Crystal, Symmetry, Case, Theory, Remark, Computed energy band gap [eV], lab value
monoclinic Mo3S2Se3Te, Cm, -, optB88-vdW, -, 0.78, -
cubic Ba2AlNbO6, Fm-3m, at 1.5 GPa, DFT-HSE06, -, 4.48, -
Sn2Si3C3, Pm, -, optB88-vdW, -, 0.00, -
V2GaC, P63/mmc, +1.5% biaxial strain in the (0001) plane, DFT-HSE06, -, 0.00, -
pyrite-type MgO2, -, -3% (001) biaxial strain, M11, -, 12.25, "MgO2 (Pa-3): optical gap = 4.41 eV (nanostructure, UV-Vis absorption)"
Ga4As2BiP, I-4, +1.6% biaxial strain in the (110) plane, HSE12s, -, 0.49, -
triclinic MgGa2Se3Te, P1, "uniaxially strained by +1.5% along [010], zero transverse strain", DD-RSH-CAM, -, 2.89, -
cubic V6CuAu, Pm-3, -, DFT-HSE06, -, 0.00, -
orthorhombic AlAsO4, Cmcm, -, DFT (LDA), -, 3.00, -
orthorhombic LaRuRh, Imma, -, HISS, -, 0.00, -
monoclinic SnH4, C2/c, at 2 GPa, DD-RSH-CAM, -, 6.51, -
NaAlI4, I-4, on the lattice of CuAlI4, DFT-PBEsol, -, 3.36, -
rhombohedral BaPbF6, R-3m, -, DFT-r2SCAN, -, 3.87, -
tetragonal TaPdZn2, P4/mmm, -, WC, -, 0.00, -
tetragonal Zr6IrPd, I4/mmm, using the Ti6IrPd cell parameters, DFT-r2SCAN, -, 0.00, -
trigonal RbScGeCl6, P312, -2.25% (10-10) biaxial strain, DSH, -, 6.27, -
monoclinic V2WO8, Cm, -, DFT-r2SCAN, doubtful: two programs disagree under PBEsol, 1.62, -
tetragonal TiMo2Ru3, P4/mmm, -, r2SCAN+SOC, -, 0.00, -
rhombohedral InGa6N5As2, R3m, -, DFT-HSE06, -, 0.00, -
tetragonal Mn2OSe, I-42d, using the Zn2OSe cell parameters, DFT-HSE06, doubtful, 1.19, -
rhombohedral CaGa2B2O7, R32, -, DFT-HSE06, -, 5.76, -
monoclinic LaBiO2Se, P21/m, -, DD-r2SCANH, -, 3.52, -
monoclinic CsRbHfBr4I2, Cm, -, DFT-PBEsol, -, 2.59, -
ZrAu2In, Pmmm, -, DFT-r2SCAN, -, 0.00, -